Rb3Sn2Br9 (space group P3m1) was studied in r2SCAN+rVV10 with independent particles and HSE06's gap, at long wavelengths, where its long-wavelength birefringence in the independent-particle approximation equals 0.099 and its static refractive index in the independent-particle approximation equals 2.32.

NbOCl2 (space group Pmn21) was studied in r2SCAN+rVV10 with independent particles and HSE06's gap, at long wavelengths, where its long-wavelength birefringence in the independent-particle approximation equals 0.482 and its static refractive index in the independent-particle approximation equals 2.27.

SnOF2 (space group C2/c) was studied in r2SCAN+rVV10 with independent particles and HSE06's gap, at long wavelengths, where its long-wavelength birefringence in the independent-particle approximation equals 0.128 and its static refractive index in the independent-particle approximation equals 1.66.

Within r2SCAN+rVV10 with independent particles and HSE06's gap, at long wavelengths, Cs3OBr (space group P63/mmc) is found to have a long-wavelength birefringence in the independent-particle approximation of 0.016 and a static refractive index in the independent-particle approximation of 1.80.

Within r2SCAN with independent particles and HSE06's gap, at long wavelengths, Hg3B2O6 (space group R-3c) is found to have a long-wavelength birefringence in the independent-particle approximation of 0.256 and a static refractive index in the independent-particle approximation of 1.95.

Cd2PCl2 (space group P21/c) was studied in r2SCAN+rVV10 with independent particles and HSE06's gap, at long wavelengths, where its long-wavelength birefringence in the independent-particle approximation equals 0.034 and its static refractive index in the independent-particle approximation equals 2.28.

ZnCd2Te3 (space group Cmc21) was studied in r2SCAN+rVV10 with independent particles and r2SCAN+rVV10's gap, at long wavelengths, where its long-wavelength birefringence in the independent-particle approximation equals 0.012 and its static refractive index in the independent-particle approximation equals 2.78.

CuN3 (space group I41/amd) was studied in r2SCAN with independent particles and HSE06's gap, at long wavelengths, where its long-wavelength birefringence in the independent-particle approximation equals 1.064 and its static refractive index in the independent-particle approximation equals 2.34.

Within r2SCAN with independent particles and HSE06's gap, at long wavelengths, Ti3Ba8SiS16 (space group Pm) is found to have a long-wavelength birefringence in the independent-particle approximation of 0.064 and a static refractive index in the independent-particle approximation of 2.29.

Within r2SCAN+rVV10 with independent particles and HSE06's gap, at long wavelengths, NiSc6Cl10 (space group P-1) is found to have a long-wavelength birefringence in the independent-particle approximation of 0.123 and a static refractive index in the independent-particle approximation of 2.66.

GeSbTe2Cl (space group R3m) was studied in r2SCAN+rVV10 with independent particles and HSE06's gap, at long wavelengths, where its long-wavelength birefringence in the independent-particle approximation equals 0.579 and its static refractive index in the independent-particle approximation equals 4.36.

monoclinic Cu2SiS3 was studied in r2SCAN+rVV10 with independent particles and HSE06's gap, at long wavelengths, where its long-wavelength birefringence in the independent-particle approximation equals 0.034 and its static refractive index in the independent-particle approximation equals 2.69.

Within r2SCAN+rVV10 with independent particles and HSE06's gap, at long wavelengths, TaCaKS4 (space group Pnma) is found to have a long-wavelength birefringence in the independent-particle approximation of 0.105 and a static refractive index in the independent-particle approximation of 2.05.

wolframite-type MgMoO4 (space group P2/c) was studied in r2SCAN with independent particles and HSE06's gap, at long wavelengths, where its long-wavelength birefringence in the independent-particle approximation equals 0.158 and its static refractive index in the independent-particle approximation equals 2.23. In experiments on MgMoO4 (C2/m), the refractive index is 1.82 (powder, at 589 nm, least principal value, grain immersion in white light).

Within r2SCAN with independent particles and HSE06's gap, at long wavelengths, InBF4 (space group Pnma) is found to have a long-wavelength birefringence in the independent-particle approximation of 0.007 and a static refractive index in the independent-particle approximation of 1.61.

Within r2SCAN+rVV10 with independent particles and HSE06's gap, at long wavelengths, CuNaS (space group Pnma) is found to have a long-wavelength birefringence in the independent-particle approximation of 0.116 and a static refractive index in the independent-particle approximation of 2.45.